Calculated properties

We ran DFT-LDA on the strontium titanium lead oxide Sr2TiPbO6 [R3] (at the lattice parameters of Sr2ZrPbO6) and found that its average electron effective mass is 0.52 mₑ.

When ordered PbZnS0.5Se1.5 [R3m] is calculated with DFT (PBEsol), the average electron effective mass is 0.59 mₑ.

We ran HSE06 hybrid DFT on Hf2CAs [P63/mmc] and found that its lowest optical phonon frequency at Γ (imaginary shown as negative) is 81.77 cm^-1.

We ran DFT-LDA on Sc2Se2Te [Immm] and found that its lowest optical phonon frequency at Γ (imaginary shown as negative) is 49.91 cm^-1.

When the uranium cobalt germanide UCo2Ge2 [I4/mmm] is calculated with SevenNet-l3i5 (machine-learned potential), the average volume per atom is 15.8 Å3/atom. In experiments on it, the volume is 15.81 Å³/atom (diffraction).

We ran BEEF-vdW on Mn3Co4Ge [Cmcm] and found that its average DOS within approximately ±0.4 eV of the Fermi level is 0.578 states/eV per atom, its spin polarization ratio near the Fermi energy is 73.97 % and its maximum site-projected spin moment is 2.977 μB.

We ran r²SCAN+D3(BJ) on Se [C2/m] and found that its density is 4.806 g/cm³, its ⟨d_NN⟩ is 2.349 Å, its lattice constant b is 5.113 Å, its cell angle beta (conventional cell) is 90.31 ° and its average first-shell bond length around the Se site is 2.349 Å. Measurements on Se (hexagonal chains, P3121) find a density of 4.81 g/cm³ (298 K).

When the gallium yttrium nitride Ga4Y3N7 [R3m] is calculated with r2SCAN meta-GGA, the calculated band gap E_g is 1.62 eV.

We ran r²SCAN+rVV10 on Ge4SF6 [R3] and found that its hole effective mass m_h* harmonically averaged over directions is 1.108 mₑ.

We ran DFT-LDA on the cesium nickel fluoride Cs2NiF5 [P4/mmm] and found that its net magnetic moment μ is 0.00 μB per atom.

We ran r²SCAN+SOC on Zn6Te5Se [C2/m] and found that its average volume per atom is 22.8 Å3/atom.

When Mn2Ga5 intermetallic [P4/mbm] ((001)-plane biaxial strain: -1.5%) is calculated with r2SCAN meta-GGA (remark: doubtful), the total energy per atom referenced to zero strain is 4.924 meV/atom.

We ran r²SCAN+rVV10 on PdGa2F8 [C2/m] (at 2 GPa) and found that its calculated band gap E_g is 0.70 eV.

When HfZr2Ru4Ge2Si2 [Immm] is calculated with PET-OMat-S (machine-learned potential), the arithmetic mean of the Voigt and Reuss shear moduli is 64.33 GPa, the Hill-averaged Young's modulus is 172.5 GPa, the Hill-averaged Poisson ratio is 0.341, the polycrystalline longitudinal elastic wave velocity v_l is 5.435 km/s, the polycrystalline transverse sound velocity is 2.672 km/s and the Debye temperature from elastic constants is 353.1 K.

When S [C2/c] (+4.5% shear strain between [010] and [001]) is calculated with r2SCAN meta-GGA, the hole effective mass m_h* harmonically averaged over directions is 0.585 mₑ.

We ran MACE-MPA-0 (machine-learned potential) on the tin oxide SnO2 [Fd-3m] and found that its average volume per atom is 15.4 Å3/atom. In the lab, SnO2 (P42/mnm) shows a volume of 11.91 Å³/atom (diffraction).